According to GW (G0W0 from PBE), ordered Mg$_{0.5}$Hg$_{0.5}$S (P$\bar{4}$m2, #115) (-2% uniaxial strain along [001]) has a calculated smallest valence-to-conduction band gap at the same k-point of 1.981 eV. At the HSE06@PBE level, Ga$_{2}$AlN$_{3}$ (I$\bar{4}$m2, #119) shows a calculated smallest valence-to-conduction band gap at the same k-point of 3.748 eV. Experimentally, Ga2AlN3 (alloy, P63mc) has a band gap of 4.09 eV (film, photoluminescence peak).